Crystal; Symmetry; Case; Theory; Remark; Result; lab value
CoTaSi2; Pmmm; -; PBE; -; calculated energy band gap 0.00 eV; -
CoAl7; Cmmm; -; EAM (force field); without LO-TO splitting; highest Γ-point phonon frequency 303 1/cm; -
Cu2AuIn; F-43m; at 16 GPa; PBEsol; without LO-TO splitting; highest Γ-point phonon frequency 204 1/cm; -
ThCr2B6; Immm; -; r2SCAN; -; mean atomic volume 9.4 Å3/atom; volume 9.67 Å³/atom (diffraction)